Computed values

Calculations on delafossite CuEuO$_{2}$ with r²SCAN+U yield a theoretical energy gap of 0.00 eV.

Calculations on C$_{11}$H$_{9}$AgClN$_{3}$S (P$\bar{1}$, No. 2) with HSE06 yield a theoretical energy gap of 3.87 eV.

Calculations on SrZrO2S (P4mm) with HSE06 yield a theoretical energy gap of 4.17 eV.

With GW (G₀W₀@r²SCAN), we obtain for Mn$_{3}$Sr$_{2}$O$_{8}$ (C2/m, No. 12) a theoretical energy gap of 3.10 eV.

With HSE06, we obtain for BaHgSn (P63/mmc) a theoretical energy gap of 0.00 eV.

With HSE06, we obtain for C$_{13}$H$_{11}$N$_{3}$O$_{7}$ (P2$_{1}$, No. 4) a theoretical energy gap of 2.74 eV.

With r²SCAN+rVV10, we obtain for IrAg$_{2}$NaCl$_{8}$ (P2/m, No. 10) a theoretical energy gap of 0.00 eV.

Calculations on TeS (P1) with HSE06 yield a theoretical energy gap of 1.48 eV.

Calculations on PtK$_{6}$As$_{2}$ (R$\bar{3}$m, No. 166) with r²SCAN+rVV10 yield a theoretical energy gap of 0.00 eV.

Calculations on Rh2Pt9Au (P4/mmm) with r2SCAN yield a theoretical energy gap of 0.00 eV.

With HSE06, we obtain for HgLi$_{6}$I$_{8}$ (Fm$\bar{3}$m, No. 225) a theoretical energy gap of 1.87 eV.

With HSE06, we obtain for calcium hydroxide (C2/c, No. 15) a theoretical energy gap of 6.25 eV.

With HSE06, we obtain for C$_{10}$H$_{4}$F$_{4}$O$_{2}$ (P$\bar{1}$, No. 2) a theoretical energy gap of 5.11 eV.

Calculations on CaLa2Zn (P4/mmm) with r2SCAN yield a theoretical energy gap of 0.00 eV.

Experiment gives Rb2PtI6 (Fm-3m) a band gap of 1.33 eV (powder). With HSE06, we obtain for Rb2PtI6 (Fm-3m) a theoretical energy gap of 1.02 eV.

With r²SCAN+rVV10, we obtain for CsBCl4 (P42/nmc) a theoretical energy gap of 5.69 eV.

With HSE06, we obtain for K2ZrO3 (Pnma) a theoretical energy gap of 5.29 eV.

Calculations on yttrium(III) selenide (C2/c, No. 15) with HSE06 yield a theoretical energy gap of 2.07 eV.

Calculations on C$_{14}$H$_{10}$CuN$_{6}$O$_{4}$ (Cc, No. 9) with HSE06 yield a theoretical energy gap of 3.91 eV.

With r2SCAN, we obtain for Pd$_{2}$LaBaAs$_{2}$ (P$\bar{3}$m1, No. 164) a theoretical energy gap of 0.00 eV.

Calculations on Ca$_{8}$N$_{4}$Se (F$\bar{4}$3m, No. 216) with r2SCAN yield a theoretical energy gap of 0.98 eV.

With HSE06, we obtain for C$_{10}$H$_{10}$FeN$_{4}$O$_{10}$ (P$\bar{1}$, No. 2) a theoretical energy gap of 2.43 eV.

Calculations on SnTiTe$_{4}$ (P2/m, No. 10) with HSE06 yield a theoretical energy gap of 0.00 eV.

Calculations on GeB3 (Imma) with HSE06 yield a theoretical energy gap of 2.35 eV.